Computed values

Within PBE, GeO4Ti [No. 65] is found to have a volume of 10.4 A^3/atom.
Within PBEsol, scandium indium nitride (Sc2InN3) [No. 11] is found to have a volume of 11.6 A^3/atom.
Within PBE+D3(BJ), molybdenum oxide (MoO2) [No. 194] is found to have a volume of 11.4 A^3/atom. As measured, MoO2 (P21/c) has a volume of 10.83 Å³/atom (diffraction).
CsH2PO4 [P21/m] was studied in MACE-MPA-0 (machine-learned potential), where its volume equals 15.4 A^3/atom. Experiment gives it a volume of 14.67 Å³/atom (diffraction).
Fe2O3 [R-3c] was studied in SevenNet-l3i5 (machine-learned potential), where its volume equals 9.9 A^3/atom. Experiment gives Fe2O3 (C2/c) a volume of 10.07 Å³/atom (293 K, diffraction).
AsCuN2 [No. 122] was studied in MACE-MPA-0 (machine-learned potential), where its volume equals 11.6 A^3/atom.
PbSb2O6-type CaSb2O6 [P-31m] was studied in MACE-MPA-0+D3(BJ) (machine-learned potential), where its volume equals 13.5 A^3/atom. Measurements on it find a volume of 13.27 Å³/atom (294 K, diffraction).
magnesium zinc oxide (MgZnO2) [No. 156] was studied in MACE-MPA-0 (machine-learned potential), where its volume equals 12.3 A^3/atom.